| Compound | Space group | Case | measured | Theory | Result |
|---|---|---|---|---|---|
| LiAuAl2 | Fm-3m | - | - | DFT (r2SCAN) | density 7.19 g/cm³; energy above competing phases 95 meV/atom; cohesive energy 3.43 eV/atom; states at Fermi level 0.17 per eV per atom |
| Al2 Ge5 O13 | P-1 | - | - | r2SCAN+rVV10 | shear modulus 145 GPa; Young's modulus 362 GPa |
| Ge1 Sc1 Te3 | R-3 | start: r²SCAN, carriers: electrons | - | G0W0@r2SCAN, with spin-orbit coupling where it matters, averaged at 300 K, over all directions | mean electron mass by G0W0 0.67 mₑ |
| (101) tungsten disilicide surface | Fddd | - | WSi2 (I4/mmm): work function = 4.7 eV (approximate mid-value of reported values) | DFT (r2SCAN) | work function 4.8 eV |
| Ba1 Pb1 Th1 Zr5 | Cmcm | - | - | DFT (PBEsol) | bulk modulus 49 GPa |
| LaNiIn4 | Cmcm | - | volume = 22.78 Å³/atom (diffraction) | DFT (r2SCAN) | volume 23 Å³ per atom |
| Ba2PtAu2 | Cmce | - | - | DFT (r2SCAN) | density 10.49 g/cm³; energy above competing phases 126 meV/atom; cohesive energy 4.04 eV/atom; states at Fermi level 0.50 per eV per atom |
| Ga8SbAs7 | C2 | - | - | hybrid DFT (HSE06) | theoretical band gap 1.2 eV |
| Lu2W3O12 | Pbcn | - | - | hybrid DFT (HSE06) | net moment 0.0 μB per atom |
| Ca1 F6 Sn1 | P42/m | - | - | rev-vdW-DF2 | density 4.20 g/cm³; energy above competing phases 13 meV/atom |
| Ni8PdPt3Ir4O32 | P2 | - | - | DFT (r2SCAN) | largest atomic moment 0.97 μB; magnetisation 0.10 T; size of the spin polarisation at Fermi level 78 %; lead of parallel spins over the best other order 15 meV per magnetic atom |
| palladseite (Pd17Se15) | - | - | - | DFT (r2SCAN) | net moment 0.0 μB per atom |
| arsenic dioxide | Pnma | - | - | derived from HSE06, and from the study of self-trapping (r2SCAN+rVV10, with the carrier's self-interaction removed), with any spin-orbit correction | theoretical band gap, with any spin-orbit shift, less the depth of the self-trapped hole's level 2.89 eV |
| Zn2SnSiN4 | Pna21 | (010) surface | - | r2SCAN+rVV10 | surface energy 1.9 J/m² |
| monazite-type lanthanum arsenate | - | - | - | DFT (r2SCAN) | density 5.53 g/cm³; energy above competing phases -186 meV/atom; cohesive energy 5.64 eV/atom |
| Cs4Cd6S9 | P-1 | - | - | DFT (r2SCAN) | net moment 0.0 μB per atom |
| N2 O2 S3 | C2/c | - | - | r2SCAN+rVV10 | energy of formation -0.2 eV per atom |
| Hf1 Te1 | P-6m2 | - | - | DFT (r2SCAN) | shear modulus 61 GPa; Young's modulus 154 GPa |
| Ba13 O39 W10 | R-3m | - | - | DFT (r2SCAN) | shear modulus 70 GPa; Young's modulus 178 GPa |
| S9 V5 | P-3m1 | - | - | DFT (r2SCAN) | volume 18 Å³ per atom |
| Al4 C3 N1 Sm1 | P21/m | - | - | DFT (r2SCAN) | density 4.64 g/cm³; energy above competing phases 45 meV/atom |
| MnPd4In | Cmcm | - | - | DFT (r2SCAN) | volume 16 Å³ per atom |
| B2 Be1 O4 | Cc | - | - | hybrid DFT (HSE06) | theoretical band gap 9.8 eV |
| Ga2 O11 Zn8 | P-3m1 | - | - | DFT (r2SCAN) | net moment 0.0 μB per atom |